Calculated properties

Q: What does r²SCANh give for BaGe2S5 (P31m)?
A: The theoretical band gap is 2.61 eV.

Task: estimate the r²SCANh result for monoclinic wolframite ScNbO4.
Answer: theoretical band gap 4.92 eV
In experiments on it, the band gap is 4.8 eV (monoclinic wolframite-type, powder, UV-vis diffuse reflectance).

Task: estimate the a study of an altermagnet's splitting in HSE06 (with r²SCAN's k-mesh correction) result for monoclinic Os2O5 (C2/c).
Answer: mean altermagnetic splitting in HSE06 0.091 eV

Q: What does DFT-PBE give for trigonal TmScS2 (P-3m1)?
A: The bulk modulus is 97 GPa.

Task: estimate the DFT-r2SCAN result for cubic La3Ga(100) (Pm-3m).
Answer: surface energy 0.76 J/m²

Q: What does DFT-r2SCAN give for PbBi2Se4 (R-3m)?
A: The theoretical least direct gap is 0.93 eV.
As measured, it has a band gap of 0.32 eV.

Task: estimate the DFT-HSE06 result for monoclinic FeF4 (P2_1/c).
Answer: narrowing of the HSE06 gap on aligning the spins 1.26 eV and HSE06 gap with parallel spins 1.93 eV

Task: estimate the r²SCAN+U result for monoclinic ZnNi4O8 (C2/m) (remark: the magnetic order is undecided).
Answer: largest atomic moment 1.57 μB, magnetisation 0.17 T, size of the spin polarisation at Fermi level 100 % and lead of parallel spins over the best other order 9.1 meV per magnetic atom

Task: estimate the DFT-r2SCAN result for rhombohedral Li2BeH4 (R-3).
Answer: electronic permittivity by r2SCAN 2.19

Task: estimate the DFT-HSE06 result for K2ZrF6 (I4/mmm).
Answer: theoretical least direct gap 8.63 eV, density 2.18 g/cm³ and energy above competing phases 34 meV/atom
In experiments on K2ZrF6 (monoclinic, C2/c), the density is 3.48 g/cm³ (293 K).

Q: What does r²SCAN+rVV10 give for Tl2HgSe4 (I-4)?
A: The magnetic moment is 0.00 μB per atom.

Q: What does DFT-HSE06 give for CsH (P63/mmc)?
A: The theoretical least direct gap is 3.98 eV.
In the lab, CsH (Fm-3m) shows a band gap of 4.4 eV (at zero pressure).